Computed values

Calculations on tetragonal AgAu (P4/mmm) (3:3 superlattice) with DFT (LDA) yield a DOS near E_F (about ±0.4 eV) of 0.271 states/eV per atom.
With evGW0@r2SCAN, we obtain for tetragonal Al₂LaO₆Y (P4/mmm) (2:2 superlattice) (remark: doubtful: the result may have an error that comes from the set-up or the analysis) an absorption edge at α = 10 μm⁻¹ of 6.590 eV, a 193 nm refractive index of 2.603 and an extinction coefficient κ (λ = 193 nm) of 0.058.
Calculations on trigonal C₆MoSi₃VW (P3m1) (1:1 superlattice) with DFT (r2SCAN) yield a V/N of 11.4 A^3/atom.
With hybrid DFT (HSE06), we obtain for monoclinic C₃N₆Sc₂ (C2/m) a reflectivity at 589 nm of 16.32 %, a 589 nm refractive index of 2.355, an extinction coefficient κ (λ = 589 nm) of 0.000, a 193 nm refractive index of 2.222 and an extinction coefficient κ (λ = 193 nm) of 1.558.
Calculations on monoclinic AuCuMg₄Sr₂ (C2/m) (2:2 superlattice) with PET-MAD-S 1.6 (machine-learned potential) yield a V/N of 25.7 A^3/atom.
Calculations on rhombohedral GaIr₃Y₂ (R3̄m) with MACE-MPA-0 (machine-learned potential) yield a B_0 of 152 GPa.
With PBEsol+SOC, we obtain for tetragonal CrFePt₆ (P4/mmm) (1:1 superlattice) a calculated energy band gap of 0.00 eV.
Calculations on orthorhombic FRb (Cmcm) with RPA@r2SCAN yield a ΔH_f of -2.82 eV/atom. As measured, FRb (Fm-3m) has a formation enthalpy of -553.4 kJ/mol (298 K).
With DFT (r2SCAN), we obtain for orthorhombic Pb₃Se₄Sn (Pmm2) a V/N of 29.2 A^3/atom.
Calculations on hexagonal FeGe (P6/mmm) with DFT (r2SCAN) yield a calculated energy band gap of 0.00 eV. Experiment gives it a band gap of 0 eV (hexagonal kagome (CoSn type), metallic, no gap).
Calculations on Co4Ag (R-3m) with DFT (r2SCAN) yield a calculated energy band gap of 0.00 eV.
Calculations on a freestanding sheet of AlGaSSe with PET-MAD-S 1.6+D3(BJ) (machine-learned potential) yield a ΔH_f of -0.82 eV/atom.
Calculations on tetragonal Fe₂MoPt₄W (P4/mmm) (2:2 superlattice) with DFT-PBEsol (remark: doubtful: the k-mesh, or the interpolation on it, may be too coarse) yield an E_MCA (positive: easy axis, negative: easy plane) of 0.260 meV/atom and a volumetric magnetocrystalline anisotropy K_mc (positive for easy axis, negative for easy plane) of 2.930 MJ/m³.
Calculations on Mn2PtNi3 (P4/mmm) with DFT-PBEsol yield a ΔH_f of -0.01 eV/atom.
Calculations on YCu3AsP (P3m1) (1 + 1 superlattice) with hybrid DFT (HSE06) yield a DOS near E_F (about ±0.4 eV) of 0.048 states/eV per atom.
With hybrid DFT (HSE06), we obtain for tetragonal AgIn₄Ni (P4/nbm) (1:1 superlattice) a DOS near E_F (about ±0.4 eV) of 0.359 states/eV per atom.
Calculations on hexagonal AgCuRb₂Te₂ (P6̄m2) with DFT-PBEsol yield a ΔH_f of -0.54 eV/atom.
Calculations on tetragonal AgGaSSe (P4̄m2) (2:2 superlattice) with DFT-PBEsol yield a V/N of 22.6 A^3/atom.
Calculations on La2Pd2Ga4SiGe (Pmm2) (1 + 1 superlattice) with v2-sregTM yield a DOS near E_F (about ±0.4 eV) of 0.276 states/eV per atom.
With HISS, we obtain for HfTiNb4 (Amm2) (1 + 1 superlattice) a DOS near E_F (about ±0.4 eV) of 1.042 states/eV per atom.
Calculations on tetragonal BiTaZr₂ (P4/mmm) with DFT-PBEsol yield a DOS near E_F (about ±0.4 eV) of 0.707 states/eV per atom.
Calculations on hexagonal CHfNZr (P6̄m2) (2:2 superlattice) with DFT-PBEsol yield a ΔH_f of -1.47 eV/atom.
With MS-PBEl, we obtain for tetragonal Al₂VZn (I4̄m2) (remark: doubtful: it includes the strain energy of another functional's geometry) a ΔH_f of -0.19 eV/atom.
Calculations on RbScSeS (Pm) (1 + 1 superlattice) with DFT (r2SCAN) (remark: doubtful) yield a harmonic average of the effective mass of holes over crystal directions of 0.514 m0.
Calculations on orthorhombic Co₃Cu (Imm2) with DFT-PBEsol yield a V/N of 10.6 A^3/atom.
Calculations on rhombohedral AcFHI (R3m) with HSE03 yield a calculated energy band gap of 4.48 eV.
Calculations on monoclinic AgAsCuO₂PTh₂ (Pm) (2:2 superlattice) with DFT-PBEsol yield a DOS near E_F (about ±0.4 eV) of 0.046 states/eV per atom.
With DFT (r2SCAN), we obtain for monoclinic CoNiPdPt₃Si₆ (Pm) a DOS near E_F (about ±0.4 eV) of 0.151 states/eV per atom.
With DFT (LDA), we obtain for β-C₂CuRb a calculated energy band gap of 2.05 eV.
Calculations on Sr2Y2Cu2SeSTe4 (Amm2) with MACE-MPA-0 (machine-learned potential) yield a ΔH_f of -1.35 eV/atom.
With hybrid DFT (HSE06), we obtain for monoclinic Ge₂STe (Pm) a calculated energy band gap of 0.34 eV.
With DFT-PBEsol, we obtain for tetragonal NTa₂Zr (P4/nmm) a ΔH_f of -0.95 eV/atom.